Calculations on Sr4RhAg3 in R-3m (on the lattice of Ca4RhAg3) with vdW-DF-C09 yield a calculated VBM–CBM gap of 0.0 eV.

With vdW-DF-cx, we obtain for Hg4 Se1 Te4 Zn1 in Imm2, #44 a calculated VBM–CBM gap of 0.0 eV.

With r2SCAN, we obtain for Ag1 Ga1 Te2 in Amm2, #38 (uniaxially strained by -2.4% along [010]) a calculated VBM–CBM gap of 0.0 eV. In the lab, unstrained Ag1 Ga1 Te2 (I-42d) shows a band gap of 1.32 eV.

With PBEsol, we obtain for CsRb2ReO4 in I-42m a calculated VBM–CBM gap of 1.6 eV.

With B3PW91, we obtain for CCl3F3Ge in C2/m a calculated VBM–CBM gap of 6.6 eV.

With LDA, we obtain for F1 La1 Se1 in P6<sub>3</sub>/mmc, #194 (biaxial ε<sub>∥</sub> = +1%, (0001) plane) a calculated VBM–CBM gap of 1.5 eV. Experiment gives unstrained F1 La1 Se1 (P63/mmc) a band gap of 2.81 eV (powder, diffuse reflectance).

With WC, we obtain for Al2 Co8 Ta1 W1 in P3m1, #156 a calculated VBM–CBM gap of 0.0 eV.

With r²SCAN+SOC, we obtain for C5 Hf2 W1 Zr2 in R-3m, #166 a calculated VBM–CBM gap of 0.0 eV.

Calculations on MgV5O12 in C2 (+2% uniaxial strain along [100], other dimensions held) with HSE12s yield a calculated VBM–CBM gap of 1.8 eV.

With PBEsol, we obtain for YAgCuSn in F-43m (on the lattice of YAgCuPb) a calculated VBM–CBM gap of 0.0 eV.

With r2SCAN, we obtain for Cs1 Fe1 Li1 S2 in Cmme, #67 (moments aligned in the same direction) a calculated VBM–CBM gap of 1.1 eV.

With LDA (VWN), we obtain for Ba1 Bi1 Ca1 in P4/nmm, #129 a calculated VBM–CBM gap of 0.0 eV.

Calculations on Fe4Ir2GaSn in P-4m2 with vdW-DF-cx yield a calculated VBM–CBM gap of 0.0 eV.

With LDA, we obtain for Fe6 Ge4 Si2 Zr1 in P6/mmm, #191 (remark: doubtful) a calculated VBM–CBM gap of 0.0 eV.

With revTPSS, we obtain for Mn1 O8 Rh2 W1 in Cmmm, #65 a calculated VBM–CBM gap of 0.0 eV.

With PBEsol, we obtain for RbAmO2F2 in R-3m (+2.25% biaxial strain in the (11-20) plane) (remark: doubtful) a calculated VBM–CBM gap of 0.0 eV.

With r2SCAN, we obtain for I2 Nb1 O1 in C2/m, #12 (keeping the NbOBr<sub>2</sub> lattice) a calculated VBM–CBM gap of 0.9 eV. In the lab, I2 Nb1 O1 (C2) shows an optical gap of 1.74 eV (nanostructure, 100 nm, optical absorption).

Calculations on Sc2GaSb in Cmcm (-2.4% uniaxial strain along [001]) with HSEsol yield a calculated VBM–CBM gap of 0.0 eV.

With HSE03, we obtain for Rh2ZnPtBi8 in I4/mmm a calculated VBM–CBM gap of 0.0 eV.

Calculations on Cu2 Lu1 O2 Sc1 Se2 in P4mm, #99 (uniaxially strained by -4.5% along [110]) with RS-DDH yield a calculated VBM–CBM gap of 2.1 eV.

Calculations on Ga1 Ge1 Zn2 in Pmma, #51 with MS-PBEl yield a calculated VBM–CBM gap of 0.0 eV.

Calculations on CsCl-type LaSb with HSE12s yield a calculated VBM–CBM gap of 0.0 eV. As measured, LaSb (NaCl type, Fm-3m) has a band gap of 0 eV (a metal, no gap).

With r2SCAN, we obtain for K1 Ni2 S2 in I4/mmm, #139 a calculated VBM–CBM gap of 0.0 eV. Measurements on it find a band gap of 0 eV (a metal, no gap).

Calculations on ZnGe2O5 in C2/c with evGW0@PBEsol yield a calculated VBM–CBM gap of 4.4 eV.

Calculations on S1 Se3 Te2 Zr3 in P3m1, #156 (biaxial ε<sub>∥</sub> = -2.4%, (0001) plane) with HSE06+D3(BJ) yield a calculated VBM–CBM gap of 0.0 eV.

Calculations on Au1 Ba2 Ca1 in Pmmn, #59 (biaxial ε<sub>∥</sub> = -0.8%, (100) plane) with LDA yield a calculated VBM–CBM gap of 0.0 eV.

With HSE06, we obtain for As2 Cu1 U1 in P4/nmm, #129 (under biaxial strain of +1.5% in the (001) plane, other dimensions fixed) a calculated VBM–CBM gap of 0.0 eV.

Calculations on LaGaN2 in P3121 (-3.6% uniaxial strain along [0001]) with HSE06 yield a calculated VBM–CBM gap of 4.0 eV.

Calculations on Ag2 Se3 Si1 in Cc, #9 (pressure: 1.5 GPa) with HSE06 yield a calculated VBM–CBM gap of 2.1 eV.

With rMS-RPBEl, we obtain for Mg1 Se4 Te1 Zn4 in R3m, #160 a calculated VBM–CBM gap of 0.8 eV.

Calculations on Al1 O4 W1 in Immm, #71 with WC yield a calculated VBM–CBM gap of 0.0 eV.

Calculations on C<sub>10</sub>H<sub>8</sub>N<sub>2</sub>S<sub>2</sub> in P2<sub>1</sub>/c, #14 with DSH yield a calculated VBM–CBM gap of 5.1 eV.